## B3N2P (#119)
GFN1-xTB (tight binding) results
volume: 7.8 Å³/atom

## TaNb2CN2 (#187)
PBEsol results
volume: 10.8 Å³/atom

## delafossite CuRhO2, (0001) plane strained biaxially by -0.8%
MACE-MPA-0+D3(BJ) (machine-learned potential) results
volume: 11.8 Å³/atom
experimental value: unstrained CuRhO2 (R-3m): volume = 11.71 Å³/atom (diffraction)

## A15 V3Sb (Pm-3n)
r²SCAN results
volume: 14.7 Å³/atom
experimental value: volume = 14.71 Å³/atom (diffraction)

## ZrHf2C3 (P-3m1)
r²SCAN results
volume: 12.7 Å³/atom

## InAl2N3 (P3m1)
PBEsol results
volume: 12.1 Å³/atom

## WC-type niobium nitride (#187), (11-20) plane strained biaxially by +2%
r²SCAN results
volume: 11.2 Å³/atom
experimental value: unstrained NbN (P-6m2): volume = 10.44 Å³/atom (diffraction)

## In2AlP3 (#119)
r²SCAN results
volume: 23.8 Å³/atom